Simulation summary

compound  space group  system  observed  theory  calculated Eg (direct) [eV]
sillenite-type Bi12O20Si  -  -  -  vdW-DF3-opt2  2.66
AsSe3Tl3  R3m  -  band gap = 1.3 eV  r²SCAN, corrected for spin-orbit coupling  0.91
Ba4Ga4SnSe12  P-421c  on the r2SCAN+rVV10 structure  band gap = 2.16 eV (tetragonal)  CAM-B3LYP  5.00
rhombohedral Sb2Te3  R-3m  geometry optimized at the r²SCAN+rVV10 level  -  DD-RSH-CAM  0.30
As3Ir  Im-3  -  -  HSEsol  0.91
B6Sr  Pm-3m  at the r2SCAN geometry  band gap = 1.0 eV (cubic hexaboride (CaB6 type), 20 K, ARPES)  HSE06  0.41
NaCl-type SYb  -  -  -  B3LYP  1.76
Bi2Br9Cs3 perovskite  -  geometry optimized at the r²SCAN+rVV10 level  band gap = 2.5 eV  QSGW with the vertex  4.38